Computed values

| Compound | Symmetry | System | Theory | Remark | Result | measured |
|---|---|---|---|---|---|---|
| MnNaSb | No. 129 | - | r2SCAN | not the ground state | lowest zone-center optical phonon frequency (negative if imaginary) 63.09 cm^-1 | - |
| AuLaPd4 | No. 65 | at the lattice parameters of LaPd4Cu | r²SCAN-L | - | average DOS within approximately ±0.2 eV of the Fermi level 0.503 states/eV per atom | - |
| Cr3ReFe2Al2 | Fmmm | - | HSE06 | - | compression modulus 253 GPa | - |
| AsBa2O6Ta | No. 225 | - | PBEsol | - | compression modulus 152 GPa | - |
| O6TiY2Zn | No. 148 | - | MS-B86bl | - | average volume per atom 12.0 Å^3/atom | - |
| CoNiO2Te2 | No. 99 | (001) biaxial strain, ε = +1.2% | PBEsol | - | unit-cell edge length a 3.739 angstrom; unit-cell parameter c 7.494 angstrom; ρ 6.416 g/cm³; average nearest-neighbour interatomic distance 2.102 angstrom; minimum first-shell distance around Ni 1.924 angstrom; distance from Ni to its farthest first-shell neighbor 1.924 angstrom | - |
| Al2MoPt | No. 123 | (001) biaxial strain, ε = -2% | HSE06 | - | average volume per atom 14.3 Å^3/atom | - |
| HfSe2Te2Zr | No. 156 | - | optB88-vdW | - | E_f -1.22 eV/atom | - |
| RuTiCN | Amm2 | - | PET-OMat-S (machine-learned potential) | - | lowest zone-center optical phonon frequency (negative if imaginary) 83.09 cm^-1 | - |
| As2GeSn | No. 8 | - | MACE-MPA-0+D3(BJ) (machine-learned potential) | - | G_VRH 19.51 GPa; isotropic Young's modulus in the Voigt–Reuss–Hill (VRH) scheme 50.52 GPa; maximum phonon frequency at Γ (simulation cell) 255.4 cm^-1; mixing energy relative to GeAs and SnAs in the C2/m structure 17.84 meV per atom; Hill-averaged Poisson ratio 0.294 | - |
| CdAlGaSe3Te | P1 | +3% biaxial strain in the (100) plane | HSE06 | - | computed min. direct gap 2.386 eV | - |
| Ca2Rh3Ni2B4 | Fmmm | - | SevenNet-0 (machine-learned potential) | - | E_f -0.54 eV/atom | - |
| Sr2LaNbO6 | C2/m | - | r2SCAN | - | avg. NN distance at the Sr site (5 neighbors) 2.562 angstrom | - |
| BrCl3CsOV | No. 1 | (100) biaxial strain, ε = -1% | r²SCAN+D3(BJ) | doubtful | mean high-frequency relative permittivity 3.315; n_∞ (orientational average) 1.821 | - |
| half-Heusler BiCuMg | - | under 3 GPa pressure | r2SCAN | - | lowest zone-center optical phonon frequency (negative if imaginary) 155.8 cm^-1 | - |
| HfSe6SnTa | No. 156 | - | r²SCAN+D3(BJ) | - | lowest zone-center optical phonon frequency (negative if imaginary) 18.04 cm^-1 | - |
| Ba2CuAg3O4 | C2/m | - | HSE06 | - | computed energy gap 3.01 eV | - |
| InMnPd2 | No. 225 | - | rMS-RPBEl | - | computed energy gap 0.00 eV | - |
| CaF2-type Al2Pt | - | - | HISS | - | average volume per atom 17.1 Å^3/atom | volume = 17.20 Å³/atom (diffraction) |
| Mo2Si3C5 | R3m | +2% biaxial strain in the (0001) plane, other dimensions held | r2SCAN | without LO-TO splitting | top zone-centre optical mode 818 cm^-1 | - |
| EuCuCoP2 | I-4m2 | - | r2SCAN | without LO-TO splitting | top zone-centre optical mode 326 cm^-1 | - |
| Al3Ca4CoO10 | No. 5 | - | HSEsol | - | largest atomic spin magnetic moment 1.807 Bohr magnetons | - |
| As2Ca2KRb | No. 99 | - | r2SCAN | - | m_h* (harmonic average over directions) 1.173 m_e | - |
| Cl4Cu2Zn | No. 121 | - | PBEsol | without LO-TO splitting | top zone-centre optical mode 285 cm^-1 | - |